MACE-MPA-0 (machine-learned potential) run on orthorhombic Ru2CoAg (space group #47) (remark: without LO-TO splitting) finished: highest zone-center phonon = 194 cm-1
rigid-ion Morse (force field) run on tetragonal BaTiO3 (space group #99), +2% (001) biaxial strain, out-of-plane dimension fixed (remark: doubtful; without LO-TO splitting) finished: highest zone-center phonon = 617 cm-1 [experiment: unstrained BaTiO3 (P4mm): highest zone-centre phonon 515 cm⁻¹ (single crystal, Raman)]